Calculated properties

Mn3Al2B2 (space group Cmmm), spins ferromagnetic by DFT (r2SCAN) => N(E) within ~0.4 eV of EF 0.403 states/eV per atom, spin polarisation near the Fermi level -8.86 %, maximum local spin moment 2.947 μ_B
orthorhombic titanium niobium vanadium silicide (Ti2NbVSi4) (space group Pmmm), -3% biaxial strain in the (010) plane by hybrid DFT (HSE06) => calculated band-gap energy 0.00 eV
S1 Se1 Ta1, 2D slab, +1% uniaxial strain along a shortest lattice vector by PET-OMat-S (machine-learned potential) => strain energy 0.622 meV per atom, uniaxial stress (tension positive) 0.643 N/m
orthorhombic NbW2Pt2Al4 intermetallic (space group C222), at 4 GPa by DFT (r2SCAN) => maximum distance from Al to its first-shell neighbors 2.822 Å, relative volume change -1.939 %
rhombohedral sodium silver arsenide (Na5AgAs2) (space group R-3m) by DFT (r2SCAN) => calculated lowest direct band-gap energy E_dir 1.079 eV
orthorhombic Sm2Ni2In intermetallic (space group Cmmm) by DFT-PBEsol => N(E) within ~0.2 eV of EF 3.773 states/eV per atom, spin polarisation near the Fermi level 84.19 %, maximum local spin moment 5.407 μ_B
tetragonal VCrPt6 intermetallic (space group P4/mmm) by hybrid DFT (HSE06) => N(E) within ~0.2 eV of EF 0.530 states/eV per atom, spin polarisation near the Fermi level 43.25 %, VRH shear modulus G 91.13 GPa, Young's modulus E in the Hill approximation 240.1 GPa, second-order elastic constant C11 344.7 GPa, second-order elastic constant C12 128.2 GPa
TiCoNiAl (space group P42/mmc) by DFT-PBEsol => cell volume per atom 12.2 A^3/atom
Fe5Sn (space group P-3m1), -4.5% biaxial strain in the (0001) plane by hybrid DFT (HSE06) => N(E) within ~0.2 eV of EF 0.278 states/eV per atom, spin polarisation near the Fermi level -13.47 %, maximum local spin moment 2.934 μ_B
tetragonal TiNi4Al5 intermetallic (space group P4/mmm), +2% biaxial strain in the (001) plane, other dimensions held by TM => R(589 nm) 47.63 %, refractive index n (λ = 589 nm) 2.572, optical extinction coefficient at a wavelength of 589 nm 2.624, refractive index n (λ = 193 nm) 1.595, optical extinction coefficient at a wavelength of 193 nm 2.352
La2YCu3O6 (space group C2/m) by MACE-MPA-0 (machine-learned potential) => VRH shear modulus G 33.55 GPa, Young's modulus E in the Hill approximation 90.90 GPa, Poisson's ratio from the Hill-averaged bulk and shear moduli 0.355, isotropic aggregate VP 5.373 km/s, isotropic aggregate VS 2.549 km/s, Debye temperature from elastic constants 328.8 K
tetragonal silver copper aluminum sulfide (Ag2CuAlS4) (space group I-4) by DFT (r2SCAN) => cell volume per atom 20.5 A^3/atom
monoclinic C4H12Br4CuN2 (space group C2/c), at 12 GPa by r2SCAN+D3(BJ) => cell volume per atom 8.8 A^3/atom
Sb2Si3S9 (space group P63/m), +2% biaxial strain in the (0001) plane by rev-vdW-DF2 => cell volume per atom 26.1 A^3/atom
monoclinic ordered Ti0.5Zr0.5O2 (space group C2/m), +1.5% uniaxial strain along [001] by DFT (r2SCAN) => calculated band-gap energy 3.55 eV; vs experiment: unstrained Ti0.5Zr0.5O2 (alloy, Pbcn): band gap = 3.65 eV (diffuse reflectance at room temperature)
tetragonal Ni2AuZn intermetallic (space group P4/mmm), at 7.5 GPa by hybrid DFT (HSE06) (remark: doubtful: the cell isn't fully relaxed) => total magnetic moment per atom 0.21 μB/atom
cubic manganese rhodium cobalt silicide (MnRhCoSi) (space group F-43m), -1% biaxial strain in the (001) plane by PBEsol+DMFT => largest local d moment surviving at long times in the paramagnet 3.564 μ_B, largest instantaneous d-shell moment m_inst 3.717 μ_B
monoclinic Pt2 S2 Se4 Ti1 (space group Cm), on the lattice of ZrPt2S2Se4 by rev-vdW-DF2 => CBM effective mass 0.44 m_e
tetragonal Nb2MoNi intermetallic (space group P4/mmm) by SCAN+rVV10 (remark: doubtful) => mean carrier speed at the Fermi energy 3.379 10⁵ m/s
trigonal AgNi8CuSn2 intermetallic (space group P3m1) by DFT-PBEsol => calculated band-gap energy 0.00 eV
paramontroseite vanadium dioxide (space group Pnma) by DFT (r2SCAN) => N(E) within ~0.4 eV of EF 0.415 states/eV per atom, spin polarisation near the Fermi level 99.93 %, maximum local spin moment 0.848 μ_B
tetragonal TiAu2 intermetallic (space group I4/mmm), -0.75% biaxial strain in the (110) plane by DFT-PBEsol => cell volume per atom 16.4 A^3/atom; vs experiment: unstrained TiAu2 (I4/mmm): volume = 16.74 Å³/atom (diffraction)
monoclinic ordered TiS1.5Se0.5 (space group Pm) by r2SCAN+D3(BJ) => cell volume per atom 19.8 A^3/atom
Sr3ZnBi2O9 (space group P-3m1) by DFT-PBEsol (remark: without LO-TO splitting) => highest optical phonon frequency at Γ 678 1/cm
tetragonal TiAu4 intermetallic (space group I4/m), +1% uniaxial strain along [100] by HISS => N(E) within ~0.2 eV of EF 0.284 states/eV per atom, strain energy 0.349 meV per atom, uniaxial normal stress (compression negative) 0.746 GPa
Zn4SiGe3As8 (space group C2) by hybrid DFT (HSE06) (remark: doubtful: it includes the strain energy of another functional's geometry) => formation energy per atom -0.20 eV/atom
monoclinic erbium zirconium oxide (Er2Zr2O7) (space group C2/m) by DFT-PBEsol => cell volume per atom 16.0 A^3/atom
TiZr2Ru4Ge2Si2 (space group Immm) by r2SCAN-L => N(E) within ~0.4 eV of EF 0.664 states/eV per atom
Cu2Pd5 (space group C2/m) by DFT-PBEsol => cell volume per atom 13.7 A^3/atom
orthorhombic As1 Lu4 Te3 (space group Cmmm) by OFR2 (remark: doubtful: it includes the strain energy of another functional's geometry) => formation energy per atom -1.33 eV/atom
monoclinic niobium tungsten cobalt silicide (Nb3WCo2Si4) (space group C2) by DFT-PBEsol => N(E) within ~0.2 eV of EF 0.538 states/eV per atom, VRH shear modulus G 141.3 GPa, Young's modulus E in the Hill approximation 353.0 GPa, Poisson's ratio from the Hill-averaged bulk and shear moduli 0.249, isotropic aggregate VP 7.069 km/s, isotropic aggregate VS 4.085 km/s
trigonal Ti2Ni4ZnAl intermetallic (space group P-3m1) by DFT-PBEsol => cell volume per atom 12.8 A^3/atom